Formula  Space group  Case  Functional  Remark  Result  measured
CaVSi2O6  C2/c  -  r²SCAN+U+rVV10  -  bulk modulus 123 GPa  -
titanium oxide Ti$_{6}$O  No. 163  (11-21) slab  r²SCAN  -  E$_{surf}$ 2.26 J/m2  -
Li2ZrF6  P-31m  -  rev-vdW-DF2  -  volume 11.2 Å3/atom  volume 11.09 Å³/atom (diffraction)
O4 S3 Y4  No. 8  -  r²SCAN with independent particles and HSE06's gap, where absorption reaches 1 per μm  by direct transitions alone, 0.10 eV above the indirect gap  absorption onset (α = 1 μm⁻¹) 3.52 eV  -
V6O13  Fmmm  -  r²SCAN  -  volume 11.3 Å3/atom  V6O13 (Pc): volume 11.54 Å³/atom (95 K, diffraction)
Pb3Zn2O8  C2/m  -  HSE06  -  computed minimum direct band gap 1.45 eV  -
As1 Cs1 F4  No. 4  -  r²SCAN  -  shear elastic modulus 6 GPa; Young's modulus E 16 GPa  -
intermetallic CoIn$_{4}$  No. 123  -  r²SCAN+rVV10  -  bulk modulus 63 GPa  -
tin molybdenum oxide SnMoO$_{4}$  No. 109  -  r²SCAN  -  magnetic moment 0.33 μB/atom  -
As1 Cd2 Cl1 Sb2  No. 15  (111) slab  r²SCAN+rVV10  may be polar  E$_{surf}$ 0.55 J/m2  -
cuprostibite (Cu$_{2}$Sb)  -  -  PBEsol  -  shear elastic modulus 41 GPa; Young's modulus E 108 GPa  Young's modulus 101 GPa (intermetallic grain in 70Bi-20Sb-10Cu solder, nanoindentation)
indium tin telluride In$_{2}$SnTe  No. 122  -  Boltzmann equation in r²SCAN  -  wave-like tunneling fraction of the lattice thermal conductivity at 300 K from the Boltzmann transport equation with r2SCAN 2.15 %; mean phonon Γ/ω (r2SCAN, 300 K) 1.9 %  -
skutterudite Sn$_{3}$Ir$_{2}$Se$_{3}$  -  -  HSE06  -  computed bandgap 1.10 eV  -
Sm5Ir2Tl  I4/mcm  -  r²SCAN  -  volume 26.9 Å3/atom  -
Tb4CoAg  F-43m  -  r²SCAN, from the optical spectrum  -  intraband plasma frequency 1.22 eV  -
platinum vanadium oxide PtVO$_{4}$  No. 109  -  Boltzmann equation in r²SCAN  -  wave-like tunneling fraction of the lattice thermal conductivity at 300 K from the Boltzmann transport equation with r2SCAN 1.95 %; average phonon linewidth-to-frequency ratio at 300 K from the Boltzmann transport equation with r2SCAN 1.06 %  -
lead bismuth selenide Pb$_{2}$Bi$_{2}$Se$_{5}$  No. 164  -  HSE06  -  computed minimum direct band gap 0.81 eV  -
lanthanum magnesium oxide La$_{2}$MgO$_{4}$  No. 64  -  HSE06 with spin-orbit coupling where it matters, at 300 K  -  hole density-of-states effective mass (HSE06) 3.16 mₑ  -
Ba1 Mn2 O9 P2  No. 5  -  r²SCAN+U  -  enthalpy of formation -2.57 eV atom⁻¹  -
Be2 Ge1 P4 Sn1  No. 82  -  DD-RSH-CAM with spin-orbit coupling  -  computed bandgap 1.66 eV  -
Ge1 Se2  No. 43  -  r²SCAN  -  volume 30.6 Å3/atom  -
indium molybdenum oxide InMoO$_{4}$  No. 65  -  Meep, on r²SCAN with the gap of HSE06  -  contrast for dense lines and spaces on the mask 100 %; mask ΔBF between two pitches 8.6 nm  -
scandium zirconium nitride ScZr$_{4}$N$_{4}$  No. 87  -  r²SCAN  -  r2SCAN resistivity of a square wire of width 8 nm at 300 K, including any spin-orbit correction 38.2 micro-ohm cm; r2SCAN Drude scattering time τ of electrons at 300 K, including any SOC correction 8.1 fs; phonon-limited electrical resistivity at 77 K from the Ziman formula 2.53 micro-ohm cm; plasma frequency (r2SCAN, with any SOC correction) 4.17 eV; r2SCAN phonon-limited temperature coefficient of resistivity α at 300 K with any correction for spin-orbit coupling 0.450 % per K; resistivity along the most resistive direction divided by that along the least resistive (r²SCAN, any spin-orbit correction included) 1.58  -
Cr1 Cu1 O6 Te1  No. 4  temperature: 300  Boltzmann equation in PET-OMat, on a structure that the potential relaxed and DFT didn't  -  mean frequency-normalised phonon linewidth at 300 K from MLIP-based Boltzmann transport 2.17 %; off-diagonal share of the lattice thermal conductivity at 300 K in an MLIP-based BTE calculation 6.49 %; fractional four-phonon scattering rate Γ$_{4}$/Γ$_{tot}$ of heat-carrying phonons at 300 K from the Boltzmann transport equation (BTE) using an ML interatomic potential 6.0 %; mean free path above which phonons carry half of the heat at 300 K (Boltzmann transport, machine-learned potential) 23.1 nm  -
yttrium nitride Y$_{5}$N$_{4}$  No. 164  -  LDA  -  density 5.78 g/cm^3; energy relative to competing phases 21 meV per atom; total DOS at the Fermi energy 0.44 per eV per atom  -
intermetallic Ho$_{2}$HgPb$_{3}$  No. 65  (130) slab  r²SCAN  -  work function Φ 4.10 eV  -
orthorhombic CaMoO$_{3}$  -  -  r²SCAN+U+rVV10  -  shear elastic modulus 86 GPa; Young's modulus E 224 GPa  -
radium germanide Ra$_{2}$Ge  No. 62  -  HSE06  -  computed bandgap 0.00 eV  -
spinel Cu$_{2}$GeO$_{4}$  -  -  r²SCAN  -  magnetic moment 0.00 μB/atom  -
Br1 Ge1 I1  No. 166  -  a calculation of effective masses (r²SCAN on HSE06+D3's structure, without spin-orbit coupling)  -  depth of the highest opposite-spin valence state below the valence band maximum 0.00 eV  -
orthorhombic BaGeO$_{3}$  -  -  harmonic phonons in HSE06 (as a correction to r²SCAN's)  -  per-axis RMS thermal displacement of Ba atoms at 298 K from HSE06 0.105 Å; barium phonon band centre (HSE06 hybrid functional) 90 cm^-1  -
Sc2Pd3Ga  P-3m1  -  r²SCAN, harmonic  -  minimum optical phonon frequency at q = 0 (r2SCAN, imaginary given as negative) 21 cm^-1; largest vibrational wavenumber at the Brillouin-zone centre (r2SCAN, LO shift omitted) 243 cm^-1; lowest wavenumber of the cell-doubling phonons calculated with r2SCAN (negative if imaginary) -12 cm^-1; wavenumber of the largest imaginary mode at the r²SCAN level (written as negative, 0 if absent) -12 cm^-1; max. phonon freq. (r2SCAN) 269 cm^-1  -